First-principles data

We ran r²SCAN on intermetallic NbW4Mo [C2/m, #12] (+1.5% uniaxial deformation along [010]) and found that its lattice constant a is 9.495 angstrom, its cell length b is 4.576 angstrom, its unit cell dimension c is 5.476 angstrom, its crystal density is 15.75 g/cm³, its mean nearest-neighbour distance is 2.734 angstrom and its d_min(Nb–first shell) is 2.738 angstrom. We ran GW (G0W0@PBEsol) on scandium indium aluminum nitride (ScIn2AlN4) [R3m, #160] (ε_biax = +1% in the (0001) plane) and found that its calculated minimum vertical band gap is 2.446 eV. When ordered Al0.75In0.25N [P-43m, #215] is calculated with r²SCAN, the ε_∞ (isotropic average) is 4.882, the zero-frequency electronic refractive index (directional average) is 2.209 and the birefringence (n_e − n_o) is 0.000. We ran r²SCAN on zinc cadmium telluride (ZnCd2Te3) [P3m1, #156] and found that its lowest optical-branch frequency at the BZ center (negative for an imaginary mode) is 20.11 1/cm. We ran RPA@r2SCAN on lithium aluminum sulfide (LiAlS2) [R-3m, #166] and found that its formation energy from the elements is -1.56 eV/atom. When intermetallic ErPtBi [F-43m, #216] (ε_biax = +2% in the (001) plane) is calculated with WC, the calculated VBM–CBM gap is 0.00 eV. We ran r²SCAN on cobalt germanide (CoGe2) [Pnnm, #58] and found that its electron-phonon coupling strength λ is 0.516 and its electron mean free path (EMFP) at 300 K is 4.575 nm. We ran r²SCAN on FrK2I2Br [Cm, #8] (constrained to the FrRb2I2Br lattice) and found that its mean nearest-neighbour distance is 3.613 angstrom and its ⟨d⟩ from the K site to its 6 NNs is 3.608 angstrom. We ran HSE06 on L10 MnPd [P4/mmm] (-0.5% biaxial strain in the (001) plane) and found that its average volume per atom is 15.4 A^3/atom. Experimentally, unstrained MnPd (P4/mmm) has a volume of 14.84 Å³/atom (diffraction). When strontium hafnium oxide (Sr6HfO8) [Fm-3m, #225] is calculated with OFR2, the electron band mass is 0.48 mₑ. When In4GaP4Sb [Imm2, #44] is calculated with GGA-PBEsol, the lowest optical-branch frequency at the BZ center (negative for an imaginary mode) is 33.90 1/cm. When RbCrTeS [Cm, #8] is calculated with PBEsol+DMFT, the calculated VBM–CBM gap is 0.99 eV. We ran MS-B86bl on CsLiMnTe2 [I-4m2] (+1.6% biaxial strain in the (001) plane) (remark: not the ground state) and found that its magnetic moment per atom is 1.00 Bohr magnetons per atom. We ran EAM (force field) on intermetallic ZrTiW [Imma, #74] (remark: doubtful: it relaxed to a cell whose proportions differ from the given one's by over 8%) and found that its G_H is 66.52 GPa, its Hill Young's modulus E_H is 174.6 GPa, its ν_H is 0.312, its isotropic aggregate V_P is 5.087 km/s, its transverse sound velocity v_t of the polycrystalline aggregate is 2.658 km/s and its Debye temperature Θ_D from the average sound velocity is 331.9 K. We ran r²SCAN on intermetallic CaTiIr2 [P4/mmm, #123] and found that its N(E) within ~0.2 eV of E_F is 0.371 states/eV per atom, its direction-averaged Drude plasma frequency is 5.435 eV, its unscreened plasma energy in the basal plane is 5.170 eV, its intraband plasma frequency ω_p (E ∥ c) is 5.929 eV, its ρ_0λ averaged over transport directions is 12.75 10⁻¹⁶ Ω m² and its in-plane ρ_0 × λ (⊥ c) is 15.18 10⁻¹⁶ Ω m². We ran rVV10 on CH2ClF [P21] (at 2 GPa) (remark: without LO-TO splitting) and found that its highest-frequency Γ mode without LO–TO splitting is 3149 1/cm. We ran GGA-PBEsol on AlGa2PSb2 [Cm] and found that its calculated VBM–CBM gap is 0.00 eV. We ran PET-OMAD-S (machine-learned potential) on MgCaO2 [Pmmn] (remark: without LO-TO splitting) and found that its highest-frequency Γ mode without LO–TO splitting is 527 1/cm. When ordered AlP0.2As0.8 [I-4m2, #119] is calculated with r²SCAN, the average volume per atom is 22.4 A^3/atom. When intermetallic NbRu2Cu [Fm-3m, #225] is calculated with GGA-PBEsol, the N(E) within ~0.2 eV of E_F is 1.136 states/eV per atom, the Fermi velocity averaged over the Fermi surface is 3.330 10⁵ m/s, the G_H is 67.50 GPa, the Hill Young's modulus E_H is 185.7 GPa, the c11 is 283.1 GPa and the c12 is 232.5 GPa. We ran M06-SX on cesium silver iodide (CsAg2I3) [Immm, #71] and found that its calculated VBM–CBM gap is 2.95 eV. We ran GGA-PBEsol on CaZn2PCl3 [Pm, #6] (constrained to the CaZn2PBr3 lattice) and found that its lowest optical-branch frequency at the BZ center (negative for an imaginary mode) is 36.37 1/cm. When intermetallic Pt2Cu [C2/c, #15] is calculated with r²SCAN, the calculated VBM–CBM gap is 0.00 eV. We ran MACE-MPA-0+D3(BJ) (machine-learned potential) on Hf2ZrS3Se3 [P3m1, #156] (P = 2 GPa) (remark: without LO-TO splitting) and found that its highest-frequency Γ mode without LO–TO splitting is 329 1/cm.